Calculated properties

We ran AM05 on Au4InAg (R3, rhombohedral) (+2% biaxial strain in the (0001) plane) and found that its density of states within about 0.2 eV of the Fermi level is 0.320 states/eV per atom.
We ran PET-OMAD-S (machine-learned potential) on ordered W0.25Mo0.75N (P2/m, monoclinic) and found that its shear modulus (Hill average) is 202.9 GPa, its Young's modulus (Hill average) is 510.7 GPa, its Poisson's ratio (Hill average) is 0.258, its longitudinal speed of sound in a polycrystal is 7.475 km/s, its transverse speed of sound in a polycrystal is 4.267 km/s and its elastic Debye temperature is 659.0 K.
We ran DFT (PBE) on Sb (Pm-3m, cubic) (at 1 GPa) and found that its lattice constant a is 3.084 Å, its density is 6.890 g/cm³, its mean distance to the nearest neighbour is 3.084 Å, its shortest distance from Sb to its first shell of neighbours is 3.084 Å, its longest distance from Sb to its first shell of neighbours is 3.084 Å and its change in volume is -1.772 %. In experiments on Sb (Pm-3m) at ambient pressure, a = 3.16 Å (diffraction). In experiments on Sb (hex, R-3m) at ambient pressure, the density is 6.697 g/cm³.
When BiSbSe2Te (R3m, rhombohedral) is calculated with PBE+D3(BJ), the volume is 29 Å³/atom.
When ZnO (-2% uniaxial strain along [1-100]) is calculated with Tersoff (force field) (remark: without LO-TO splitting), the highest zone-center phonon is 722 cm-1. As measured, ZnO (P63mc) has a highest zone-centre phonon of 552 cm⁻¹ (the silent B1 mode, at 10 K, by inelastic neutron scattering, on a single crystal).
When Th2CoN3 (Immm) is calculated with DFT (r2SCAN), the density of states within about 0.4 eV of the Fermi level is 0.317 states/eV per atom.
We ran DFT (PBE) on Y3TaO7 (Cmcm, orthorhombic) (+2% biaxial strain in the (001) plane, other dimensions held) and found that its mean distance to the nearest neighbour is 2.124 Å, its shortest distance from Y to its first shell of neighbours is 2.225 Å and its longest distance from Y to its first shell of neighbours is 2.697 Å.
When YAl7N8 (P4/mmm) (at 3 GPa) is calculated with DFT (PBEsol), the lattice constant a is 3.001 Å, the lattice constant c is 16.37 Å, the density is 4.390 g/cm³, the mean distance to the nearest neighbour is 1.976 Å, the shortest distance from Al to its first shell of neighbours is 1.949 Å and the longest distance from Al to its first shell of neighbours is 2.307 Å.